{"compound": "Sn2Be2SbP3", "space_group": "No. 5", "method": "r2SCAN+rVV10", "atomic volume [Å3/atom]": 22}
{"compound": "Ca3UN4", "space_group": "I4/mmm", "method": "DFT-r2SCAN", "atomic volume [Å3/atom]": 15}
{"compound": "Ba3Al2As4", "space_group": "Pnma", "method": "HSEsol", "atomic volume [Å3/atom]": 28}
{"compound": "CaFe2O4-type magnesium aluminate", "method": "r2SCAN0", "atomic volume [Å3/atom]": 8, "lab value": "MgAl2O4 (Fd-3m): volume 9.42 Å³/atom (diffraction)"}